Simulation summary

crystal  symmetry  lab value  method  volume [Å³/atom]
Pd  -  volume = 14.71 Å³/atom (diffraction)  r²SCAN  15.0
SrZn2Sb2  P-3m1  volume = 27.06 Å³/atom (diffraction)  GGA-PBEsol  26.5
TiO2  P3121  TiO2 (P42/mnm): volume = 10.39 Å³/atom (diffraction)  PBEsol+U  20.0
Li2Nb2N3F3  C2  -  r²SCAN  11.7
Ga4Al3InP8  Pm  -  MACE-MPA-0 (machine-learned potential)  21.5
Hf2Au  I4/mmm  volume = 20.19 Å³/atom (diffraction)  GGA-PBE  20.5
tetragonal InTe  -  InTe (Fm-3m): volume = 29.22 Å³/atom (diffraction)  MACE-MPA-0 (machine-learned potential)  33.9
ordered Zr0.25Ti0.75O2  I-42m  -  PET-MAD-S 1.6 (machine-learned potential)  10.3
In4AlAs2P2Sb  C2  -  PBEsol+D3  26.9
rock-salt ScAs  Fm-3m  volume = 20.39 Å³/atom (diffraction)  PET-OMat-S (machine-learned potential)  20.7
Sr2TiMnO6  P4/mmm  -  GGA-PBEsol  11.3
CrSi  P63/mmc  CrSi (P213): volume = 12.33 Å³/atom (diffraction)  GGA-PBE  17.4